Formula; Symmetry; System; experiment; Method; Remark; ω_max(Γ) [cm^-1]
Cu2Si2Yb; I4/mmm; -; -; MACE-MPA-0 (machine-learned potential); without LO-TO splitting; 418
S3Te4Zn7; Imm2; -; -; PET-OMat-S (machine-learned potential); without LO-TO splitting; 305
AuLiPd6Pt4; I4/mmm; -; -; MACE-MPA-0 (machine-learned potential); without LO-TO splitting; 300
Au4RhSc; C2/m; -; -; DFT (PBEsol); without LO-TO splitting; 224
BaSr3Ag4In4; Pm; -; -; DFT (PBEsol); without LO-TO splitting; 139
LuO4Sb; I41/a; at the lattice parameters of LaSbO4; -; hybrid DFT (HSE06); without LO-TO splitting; 670
BiNaO6Sc2; R3; -; -; DFT (PBEsol); without LO-TO splitting; 647
SbSc2Sn; R-3m; -; -; hybrid DFT (HSE06); without LO-TO splitting; 243
AuCuRb2Se2; C2/m; -; -; hybrid DFT (HSE06); without LO-TO splitting; 304
BNi; Cmcm; applied [010]–[100] shear of +3%; -; hybrid DFT (HSE06); without LO-TO splitting; 797
In2YZr; Fm-3m; -; -; SevenNet-l3i5 (machine-learned potential); without LO-TO splitting; 133
PtTe; R-3m; +2.4% [1-100] uniaxial strain; PtTe (R-3m): highest zone-centre phonon = 185.1 cm⁻¹ (film, Raman); r2SCAN+D3(BJ); without LO-TO splitting; 179
GeHfO8Sn2; Cmmm; -; -; DFT (PBEsol); without LO-TO splitting; 778
rutile O2Sn; P42/mnm; (100) biaxial strain, ε = +1.5%; unstrained O2Sn (rutile, P42/mnm): highest zone-centre phonon = 776 cm⁻¹ (B2g Raman); PBEsol+D3(BJ)-ATM+SOC; without LO-TO splitting; 736
V4Mo2N3; C2; -; -; DFT (r2SCAN); without LO-TO splitting; 666
ordered Ta0.25Nb0.75As0.5P0.5; Cm; (001) biaxial strain, ε = -3.6%; -; DFT (PBEsol); without LO-TO splitting; 424
F6Tl2V; Fm-3m; +1.6% [111] uniaxial strain; -; MACE-MPA-0 (machine-learned potential); without LO-TO splitting; 578
BiK2S3SeY; Pm; at the lattice parameters of YTl2BiSeS3; -; DFT (PBEsol); without LO-TO splitting; 253
Ag2ClCs3; P4/mmm; -; -; DFT (PBEsol); without LO-TO splitting; 111
ordered Mg0.5Cd0.5GeP1.5As0.5; P1; +3% [010] uniaxial strain; -; DFT (PBEsol); without LO-TO splitting; 369
Cr3N; P6322; (0001) biaxial strain, ε = -1.5%; -; HSE12s; without LO-TO splitting; 665
AsCuGeTe; R3m; -; -; DFT (LDA); without LO-TO splitting; 253
GaRh2Zn; P4/mmm; -; -; DFT (r2SCAN); without LO-TO splitting; 236
ordered V3W0.5Mo0.5; P4/mmm; -; -; DFT (PBEsol); without LO-TO splitting; 292